Ag2N2C2SO (space group Pm) was studied in rev-vdW-DF2, where its bulk modulus equals 15 GPa.
Within mBEEF, neutral interstitial Mg (Mg_i) in ordered MgIn4.5Ga0.5 (space group P4/mmm) (24-atom cell, from the pure elements) (remark: doubtful: it includes the strain energy of another functional's geometry) is found to have a defect formation energy of -0.30 eV.
PtSeO3 (space group P21/m) was studied in r2SCAN+rVV10, where its hole mass (harmonic mean over directions) equals 1.832 m_e, its shear modulus (Hill average) equals 18.78 GPa, its Young's modulus (Hill average) equals 48.16 GPa and its Poisson's ratio (Hill average) equals 0.282.
CaPd2Sb (space group Pnma) was studied in DFT (PBEsol), where its lowest optical phonon at the zone centre (negative if imaginary) equals -46.97 cm⁻¹.
Within r2SCAN meta-GGA, neutral Mg on the Pd site (Mg_Pd) (site 1 of 3) in Mg2Pd3Sn2 (space group R3m) (28-atom cell) is found to have a density of states within about 0.4 eV of the Fermi level of 0.366 states/eV per atom.
the (001) Y2InN surface (space group Cmcm) (9.6 Å film) was studied in r2SCAN+D3(BJ), where its work function equals 3.00 eV.
the (11-20) Hf2CBi surface (space group P63/mmc) (5.1 Å film) was studied in HSE06 hybrid DFT (remark: doubtful: it includes the strain energy of another functional's geometry), where its surface energy equals 1.75 J/m².
Within r2SCAN+SOC, a neutral Al-on-P antisite in Zr6Al2P (space group P31m) (54-atom cell) is found to have a density of states within about 0.4 eV of the Fermi level of 0.962 states/eV per atom.
A neutral In vacancy (next to 2 As, 1 P and 1 Sb) in In5P3AsSb (space group Cm) (30-atom cell, from the pure elements) was studied in DFT (PBEsol) (remark: doubtful), where its defect formation energy equals 2.13 eV.
Within r2SCAN+SOC, Se incorporated on the S sublattice (Se_S) (site 7 of 10) in Ta3NbMoS10 (space group Cm) (1 in 30) (remark: doubtful: the average over energy may be far from the value at the Fermi level itself, and can even change the other way) is found to have a density of states within about 0.4 eV of the Fermi level of 0.502 states/eV per atom.
Within DFT (PBEsol), Cs2ThH2S4 (space group P-1) is found to have a transverse speed of sound in a polycrystal of 1.550 km/s and an elastic Debye temperature of 170.6 K.
Within DFT-LDA, neutral Y on the La site (Y_La) (site 1 of 3) in La5Y3S8 (space group R-3m) (32-atom cell, from the pure elements) (remark: doubtful: it includes the strain energy of another functional's geometry) is found to have a defect formation energy of 0.19 eV.
F substituting for O (next to 1 Si) in HfTi2SiO8 (space group P2) (1 in 16) was studied in r2SCAN meta-GGA, where its lattice constant a equals 4.567 Å, its lattice constant b equals 5.424 Å, its lattice constant c equals 4.905 Å, its mean distance from the doped site to its nearest neighbour equals 1.811 Å and its change in volume per atom equals 1.316 %.
Within r2SCAN meta-GGA, the (10-10) Ca2Mg3Ag surface (space group P63/mmc) (5.3 Å film) is found to have a mean distance to the nearest neighbour of 3.112 Å, a distance between the film's outermost nuclei of 3.649 Å and a shortest distance between two atoms of 2.939 Å.
Within r2SCAN+SOC, a nanosheet of TaMoS2Se2 (space group P2/m) (2 layers) is found to have a work function of 5.60 eV.
Within r2SCAN meta-GGA, O substituting for N (site 2 of 3) in Ti7C2N5 (space group R-3m) (6.67% O) is found to have a density of states within about 0.4 eV of the Fermi level of 0.339 states/eV per atom.
Neutral interstitial I (I_i) in Ca2PbI6 (space group P-31m) (27-atom cell) was studied in r2SCAN+D3(BJ), where its largest shift of a host atom equals 1.554 Å.
Within r2SCAN meta-GGA, SnGe2Si5 (space group I-42m) is found to have a volume of 22.3 Å³ per atom.
the (111) L12 titanium trialuminide surface (space group Pm-3m) (6.8 Å film) was studied in HSE06 hybrid DFT (remark: doubtful: it includes the strain energy of another functional's geometry), where its surface energy equals 1.14 J/m².
Within WC, Rb4CaCdSn2 (space group C2/m) is found to have a density of states within about 0.4 eV of the Fermi level of 0.445 states/eV per atom.
Ti5MnIr6 (space group Immm) was studied in PBEsol+DMFT, where its largest lasting moment of a d shell in the paramagnet equals 3.183 μB and its largest instantaneous moment of a d shell equals 3.437 μB.
the (110) Ti3Ru surface (space group Fm-3m) (6.6 Å film) was studied in BEEF-vdW, where its work function equals 4.37 eV.
Within r2SCAN+SOC, the (110) V3GaC surface (space group Cmcm) (5.7 Å film) is found to have a work function of 3.68 eV.
Within HISS+SOC, a sheet of CuI (space group P-3m1) (1 layer) is found to have a computed band gap of 3.55 eV. When bulk CuI (F-43m) is measured, the band gap is 2.95 eV.
Within v2-sregTM, the (100) D022 VPd3 surface (space group I4/mmm) (5.7 Å film) (remark: not the ground state) is found to have a net moment of 0.42 μB per atom.
Within HSE06 hybrid DFT, Cd incorporated on the In sublattice (Cd_In) (site 1 of 2) in In2GaAlN4 (space group I-4) (25% Cd) is found to have a computed widest gap near the Fermi level of 0.927 eV, a computed gap between filled and empty levels of 0.059 eV, a net spin moment of the cell of 0.999 μB and a largest spin moment on one atom of 0.273 μB.
Within AM05, VWRu6 (space group P-6m2) is found to have a density of states within about 0.4 eV of the Fermi level of 1.159 states/eV per atom.
The (11-20) surface of Tl3OAt (space group P63/mmc) (10.8 Å film) was studied in PET-MAD-S 1.6 (machine-learned potential), where its surface energy equals 0.13 J/m².
Within SOGGA, the (001) surface of TiRuO3 (space group P21/m) (13.4 Å film) is found to have a computed smallest direct gap of 0.696 eV.
Within DFT (PBEsol), the (010) Ag2CdSiSeTe3 surface (space group Cm) (4.4 Å film) is found to have an electron affinity of 3.62 eV.
VWRh4 (space group P2/m) was studied in HSE06 hybrid DFT, where its density of states within about 0.4 eV of the Fermi level equals 0.636 states/eV per atom.
K incorporated on the Ba sublattice (K_Ba) (7-fold site) in Ba3Zn3Ga (space group P-1) (1 in 12) was studied in r2SCAN meta-GGA, where its lattice constant a equals 5.139 Å, its lattice constant b equals 6.215 Å, its lattice constant c equals 15.11 Å, its mean distance from the doped site to its 7 nearest neighbours equals 3.621 Å and its change in volume per atom equals -0.092 %.